Computed values

LDA gives WMo7 (space group P2/m) (+2.4% biaxial strain in the (100) plane) a distance from W to its farthest first-shell neighbor of 2.763 Å and a relative change in the (100) interplanar spacing of -2.252 %.
SevenNet-0+D3(BJ) (machine-learned potential) predicts that monoclinic ordered InP0.625As0.375 (space group #6) (remark: without LO-TO splitting) has an ω_max(Γ) of 330 cm⁻¹.
rev-vdW-DF2 predicts that monoclinic ordered Sn0.625Ge0.375O (space group #8) has a V/N of 17 A^3/atom.
PBEsol predicts that TiW2B6 (space group R-3m) has a bulk modulus B of 303 GPa.
PBEsol predicts that tetragonal TiGe2TaO6 (space group #123) has a V/N of 12 A^3/atom.
HSE06 predicts that rhombohedral ordered In0.5Ga0.5P0.5As0.5 (space group #160) ((0001) plane strained biaxially by +2.4%, remaining dimensions unchanged) has a calculated energy gap of 0.7 eV.
MACE-MPA-0 (machine-learned potential) gives hexagonal intermetallic Pd3Au3Sn2 (space group #187) a lowest ω_opt(Γ) (< 0 if imaginary) of 13.59 cm⁻¹.
BLYP gives orthorhombic ruthenium niobium oxide (RuNbO4) (space group #65) (P = 5 GPa) (remark: doubtful) a largest atomic spin magnetic moment of 0.264 μB.
PBEsol gives monoclinic Cu2Na2TeO6 (space group #12) a net magnetization of 0.0 μB/atom.
PBE predicts that a 2D form of molybdenum selenide (MoSe2) has an EA of 3.9 eV.
PBE predicts that Ta2VN3 (space group Pmn21) has a V/N of 10 A^3/atom.
r2SCAN gives AlB2-type ThSi2 a density of states N(E) averaged over approximately EF ± 0.2 eV of 0.463 states/eV per atom, a mean Fermi velocity ⟨vF⟩ of 6.494 10⁵ m/s and a total-energy difference E − E_I41/amd of -12.29 meV per atom.
PBEsol predicts that FeGa2 (space group P4/mmm) has a density of states N(E) averaged over approximately EF ± 0.2 eV of 0.793 states/eV per atom, a mean Fermi velocity ⟨vF⟩ of 2.819 10⁵ m/s, a spin polarisation in the vicinity of the Fermi level of -43.22 % and a largest atomic spin magnetic moment of 1.887 μB.
PBE gives tetragonal scandium iron carbide (Sc3Fe5C2) (space group #127) a lattice parameter a of 9.052 Å and a lattice parameter c of 2.885 Å.
GLLB-SC predicts that monoclinic ordered Mg0.5Zn0.5Se0.25Te0.75 (space group #6) has a hole effective mass mh* harmonically averaged over directions of 0.358 m_e.
PBE+U predicts that LiV4Cd3O12 (space group R-3) has a largest atomic spin magnetic moment of 1.030 μB.
MS2 predicts that tetragonal Na2Cs2PBr (space group #99) has a calculated energy gap of 0.8 eV.
PBEsol predicts that monoclinic ordered Sn0.4Ge0.6 (space group #8) (+2.25% (001) biaxial strain) has a calculated energy gap of 0.0 eV.
GW (G0W0 from PBE) predicts that rhombohedral ordered Na0.5Li0.5NbO3 (space group #146) (+3.6% (0001) biaxial strain) has a calculated energy gap of 4.4 eV.
MACE-MPA-0 (machine-learned potential) gives cubic NbZrSrBaO6 (space group #216) a V/N of 15 A^3/atom.
HSE06@PBE gives a 2D form of LuLaGeI2 (in-plane strain: +1.2%, biaxial) (remark: doubtful) an EA of 4.0 eV.
PBE+U gives triclinic potassium manganese fluoride (K3Mn2F9) (space group #1) a calculated band gap on the k-point mesh, which may exceed the true gap (0 if below 0.1 eV) of 1.93 eV.
PBE predicts that tetragonal sodium lanthanum hafnium oxide (NaLaHf2O6) (space group #123) (remark: doubtful) has a CBM effective mass of 1.30 m_e.
PBEsol gives tetragonal intermetallic CaMgSn2 (space group #123) a density of states N(E) averaged over approximately EF ± 0.2 eV of 0.431 states/eV per atom.
PBEsol predicts that NaCl-type CeO has a mean Fermi velocity ⟨vF⟩ of 1.959 10⁵ m/s, a G_Hill of 87.67 GPa, a Hill Young's modulus EH of 224.0 GPa, an elastic constant C11 of 369.7 GPa, an elastic constant C12 of 66.73 GPa and an elastic constant C44 of 59.77 GPa.
PBE gives cubic ordered Hf0.5Zr0.5 (space group #221) a density of states N(E) averaged over approximately EF ± 0.2 eV of 1.757 states/eV per atom and a mean Fermi velocity ⟨vF⟩ of 3.878 10⁵ m/s.
PBEsol predicts that LuCdSn (space group F-43m) has a lowest ω_opt(Γ) (< 0 if imaginary) of 108.7 cm⁻¹.
PBEsol gives rhombohedral TiMg2GeO6 (space group #146) (+1% (0001) biaxial strain) (remark: doubtful) a hole effective mass mh* harmonically averaged over directions of 1.592 m_e.
mBJ predicts that orthorhombic SnTiSi2O8 (space group #71) (fixed SnGeSi2O8 cell) has a hole effective mass mh* harmonically averaged over directions of 1.786 m_e.
PBE gives wurtzite GaP (space group P63mc) a calculated energy gap of 1.4 eV. Measurements on GaP (P63mc) find a band gap of 2.19 eV (nanostructure, film, 10 K, photoluminescence excitation).
PBE gives tetragonal strontium scandium niobium oxide (Sr3ScNbO7) (space group #107) (remark: doubtful: it includes the strain energy of another functional's geometry) a formation energy of -3.1 eV atom⁻¹.
AM05 gives rhombohedral Au4SrCTe (space group #160) a V/N of 21 A^3/atom.